First-principles data

* LiGdO2 in Pca21: a learned potential, on a structure that the potential relaxed and DFT didn't volume by a learned potential, on a structure that it relaxed and DFT didn't 11.26 Å³ per atom, formation energy by a learned potential, on a structure that it relaxed and DFT didn't -3.101 eV per atom, energy above rivals by a learned potential, on a structure that it relaxed and DFT didn't 64 meV per atom
* Al11P8 in I-4m2, #119: a learned potential, on a structure that the potential relaxed and DFT didn't volume by a learned potential, on a structure that it relaxed and DFT didn't 20.22 Å³ per atom, formation energy by a learned potential, on a structure that it relaxed and DFT didn't -0.551 eV per atom, energy above rivals by a learned potential, on a structure that it relaxed and DFT didn't 92 meV per atom
* IrMn in I4_1/amd, #141: a learned potential, on a structure that the potential relaxed and DFT didn't volume by a learned potential, on a structure that it relaxed and DFT didn't 13.43 Å³ per atom, formation energy by a learned potential, on a structure that it relaxed and DFT didn't -0.223 eV per atom, energy above rivals by a learned potential, on a structure that it relaxed and DFT didn't 72 meV per atom [measured: IrMn (P4/mmm): volume 13.53 Å³/atom (diffraction)]
* CoAlO4H2 in Pmc21: a learned potential, on a structure that the potential relaxed and DFT didn't volume by a learned potential, on a structure that it relaxed and DFT didn't 7.91 Å³ per atom, formation energy by a learned potential, on a structure that it relaxed and DFT didn't -1.930 eV per atom, energy above rivals by a learned potential, on a structure that it relaxed and DFT didn't 21 meV per atom